Calculated properties

[HSE06 hybrid DFT] TaSrO2N (P-1, No. 2): calculated Eg^dir = 4.78 eV, crystallographic density Dx = 7.28 g cm⁻³, energy relative to competing phases = 74 meV/atom [experiment: TaSrO2N (tetragonal perovskite, I4/mcm): band gap 2.1 eV (powder, diffuse reflectance)]